Q: What does DFT-r2SCAN give for Pt [Fm-3m]?
A: The mean density of states in a window of roughly ±0.2 eV centred on E_F is 1.800 states/eV per atom, the avg. Fermi velocity v_F is 4.158 10⁵ m/s, the ħω_p (directional average) is 8.634 eV and the mean ρ_0 × λ over crystal directions is 3.665 10⁻¹⁶ Ω m².
As measured, it has a plasma energy of 5.15 eV (Drude fit by eye to infrared optical constants).

Q: What does DFT-PBE give for WTi [Pm-3m, #221] (-2.4% [111] uniaxial strain)?
A: The mean density of states in a window of roughly ±0.2 eV centred on E_F is 1.673 states/eV per atom, the avg. Fermi velocity v_F is 4.412 10⁵ m/s, the energy relative to the unstrained structure is 4.487 meV atom⁻¹ and the tension-positive uniaxial stress is -3.164 GPa.